Simulation summary

1. Sc2C2N4O (space group C2/c): HSE06 computed min. direct gap 4.302 eV
2. LaCuSO (space group No. 160): HSE06 computed min. direct gap 3.719 eV; vs observed: LaCuSO (tetragonal layered LaCuSO-type, P4/nmm): band gap 3.14 eV (powder, optical absorption edge)
3. Al2Si4Se11 (space group No. 2): HSE06+D3 computed min. direct gap 2.563 eV, reciprocal of the direction-averaged inverse hole effective mass 1.861 m0
4. K3Nb2S11 (space group No. 15): HSE06 computed min. direct gap 2.369 eV